{"compound": "anti-B-sesquioxide-type Mg3N2", "space_group": "C2/m", "method": "HSE06", "calculated smallest direct gap [eV]": 2.693, "measured": "Mg3N2 (anti-bixbyite, Ia-3): band gap 2.8 eV"}
{"compound": "Hg2ZnSeTe2", "space_group": "#44", "system": "at a pressure of 3 GPa", "method": "PBEsol0", "calculated smallest direct gap [eV]": 1.015}
{"compound": "K2ClBr", "space_group": "#166", "method": "DSH", "calculated smallest direct gap [eV]": 7.884}
{"compound": "LaAsS2", "space_group": "#1", "system": "in the unit cell of ScAsS2", "method": "HISS", "calculated smallest direct gap [eV]": 0.354}
{"compound": "MgSc2Se4", "space_group": "#121", "system": "in the unit cell of MgAl2Se4", "method": "HSE06", "calculated smallest direct gap [eV]": 2.846, "measured": "MgSc2Se4 (Fd-3m): optical gap 2.3 eV (a weak edge, below a stronger one near 2.8 eV, at 295 K, from a Tauc plot of absorption, on a powder)"}
{"compound": "CsTiO6I", "space_group": "#149", "system": "under biaxial strain of -2% in the (0001) plane", "method": "PBEsol0", "calculated smallest direct gap [eV]": 4.629}
{"compound": "AgF2H", "space_group": "#194", "system": "+4.5% [1-100]/[0001] shear strain", "method": "RS-DDH", "calculated smallest direct gap [eV]": 6.161}
{"compound": "HfTiPtS6", "space_group": "#156", "method": "GW (G0W0 from PBEsol)", "calculated smallest direct gap [eV]": 1.552}